crystal & symmetry & system & functional & remark & result & lab value \\
\hline
ZnCdC2N4 & R-3m, no. 166 & m/n superlattice, m = 2, n = 2 & PET-OMat-S (machine-learned potential) & - & enthalpy of formation -0.02 eV atom⁻¹ & - \\
BaHfN2 & I-42d & - & PET-MAD-S 1.6 (machine-learned potential) & - & bulk modulus K 94 GPa & - \\
TlSe-type InGaSe2 & I4/mcm, no. 140 & - & PET-OMAD-S (machine-learned potential) & - & lowest q = 0 optical phonon frequency ν_opt (minus sign if imaginary) -43.19 1/cm & - \\
HfTi2Ag3 & P4/mmm, no. 123 & - & DFT-HSE06 & - & enthalpy of formation 0.21 eV atom⁻¹ & - \\
Nb2OsNiSn2 & I-42d & - & PET-OMat-S (machine-learned potential) & without LO-TO splitting & highest-frequency Γ mode without LO–TO splitting 241 1/cm & - \\
Cd2Zn4S3Se3 & P3m1, no. 156 & - & WC & - & calculated bandgap energy 0.57 eV & - \\
AuInPd & F-43m & - & PBEsol+DMFT & - & largest screened d-shell local moment in the paramagnetic phase 0.013 μ_B; largest instantaneous d-shell magnetic moment 0.655 μ_B; mass enhancement m*/m 1.015 & - \\
CsNa2LaBr6 & R3 & - & DFT-PBEsol & - & lowest q = 0 optical phonon frequency ν_opt (minus sign if imaginary) 32.48 1/cm; one-third of the trace of the high-frequency dielectric tensor 3.054; long-wavelength index of refraction (isotropic average) 1.748; n_e − n_o -0.007 & - \\
Ca2SrO3 & P-3m1, no. 164 & - & DFT (LDA) & - & atomic volume 14.1 A^3/atom & - \\
SrMgSb & I4/mmm, no. 139 & in the CaMgSb lattice & PET-OMat-S (machine-learned potential) & - & lowest q = 0 optical phonon frequency ν_opt (minus sign if imaginary) 68.51 1/cm & - \\
BaAlGaO4 & P1, no. 1 & - & DD-RSH-CAM+SOC & - & calculated bandgap energy 7.60 eV & - \\
Heusler MnFe2Si & - & uniaxially strained by -0.75% along [001] & DFT-PBEsol & - & magnetic moment 0.75 Bohr magnetons per atom & unstrained MnFe2Si (Fm-3m): saturation moment per atom 0.575 μB (saturation magnetization) \\